First-principles data

According to GGA-PBEsol, NiZnGe [P4/nmm] has a volume of 13.9 Å³ per atom.
According to GGA-PBEsol, SnHg4Se5 [I-4] (using the SnCd4Se5 cell parameters) has a lowest optical phonon at the zone centre (negative if imaginary) of 15.19 cm⁻¹.
According to optPBE-vdW, Mo3S5Se [P3m1] has an energy of formation of -0.95 eV per atom.
According to B3LYP+SOC, Ca4N2BrI [R-3m] has a theoretical band gap of 3.66 eV.
At the PET-MAD-S 1.6 (machine-learned potential) level, Pb3HgTe4 [Cmmm] shows a volume of 33.6 Å³ per atom.
At the BLYP level, SrBiAsO6 [P312] (biaxial ε∥ = +2.4%, (0001) plane) shows a volume of 15.8 Å³ per atom.
According to MACE-MPA-0 (machine-learned potential), CdAlGaSe2Te2 [C2] has an energy of formation of -0.59 eV per atom.
At the GGA-PBEsol level, Ca3Hf2ZrBi6 [C2/m] shows a volume of 28.8 Å³ per atom.
At the r²SCAN level, FeIr2Rh [I-4m2] shows an energy of formation of -0.10 eV per atom.
At the rVV10 level, PtSiO3 [C2/m] shows a shear modulus (Hill average) of 22.68 GPa, a Young's modulus (Hill average) of 59.86 GPa, a highest zone-centre vibration of the computed cell of 849.7 cm⁻¹ and a Poisson's ratio (Hill average) of 0.319.
At the r²SCAN level, NaF2H [P6_3/mmc] shows a lowest optical phonon at the zone centre (negative if imaginary) of 31.70 cm⁻¹, a mean electronic relative permittivity of 1.694, a long-wavelength refractive index (mean over directions) of 1.301 and a birefringence (extraordinary less ordinary index) of 0.072. When NaF2H (R-3m) is measured, the refractive index is 1.33 (single crystal, at 589 nm, along c).
At the rVV10 level, Mo3WSSe7 [Pm] shows a theoretical band gap of 0.78 eV.
According to PET-OMat-S (machine-learned potential), TaCr2 [Fd-3m] (biaxial ε∥ = +1.5%, (111) plane) has a volume of 14.1 Å³ per atom. In experiments on unstrained TaCr2 (P63/mmc), the volume is 14.11 Å³/atom (diffraction).
According to GGA-PBEsol, Cd3Pt6CoNi2 [C2/m] has a longitudinal speed of sound in a polycrystal of 4.380 km/s, a transverse speed of sound in a polycrystal of 2.170 km/s and an elastic Debye temperature of 295.3 K.
According to r²SCAN, magnesium dicarbide [P4_2/mnm] (biaxial ε∥ = +1.6%, (110) plane) has a volume of 13.1 Å³ per atom.
According to r²SCAN, La2YO3 [P-3m1] (remark: without LO-TO splitting) has a top optical phonon of 381 cm⁻¹.